Simulation summary

[r2SCAN0] CuGeF4 in C2/c, at p = 3 GPa: largest atomic spin magnetic moment = 0.852 μ_B
[r2SCAN meta-GGA] ReIr8 in I4/mmm: calculated E_gap = 0.0 eV
[DFT (PBEsol)] LuMn2Ge2 in I4/mmm: DOS near E_F (about ±0.2 eV) = 0.545 states/eV per atom, spin polarisation near the Fermi level = -21.30 %, largest atomic spin magnetic moment = 1.995 μ_B; vs lab value: ordered moment = 2.32 μB (polycrystal, for Mn, 2 K, neutron powder diffraction)
[r2SCAN meta-GGA] Ta2MnPd9 in P4/mmm: net spin moment = 0.4 μ_B/atom
[DFT (PBEsol)] Be2C in Fm-3m: calculated E_gap = 1.1 eV
[rVV10] Ti2Nb3Co5 in P4/mmm: DOS near E_F (about ±0.2 eV) = 0.873 states/eV per atom
[DFT (PBEsol)] WOs2Ni in P4/mmm: volume per atom = 13 Å3/atom
[DFT-LDA] fluorite-type CoSi2 in Fm-3m: bulk modulus K = 202 GPa; vs lab value: CoSi2 (Fm-3m): bulk modulus = 158 GPa (298 K, 660 A film on Si(100), from fitted C11 and C12, Brillouin scattering)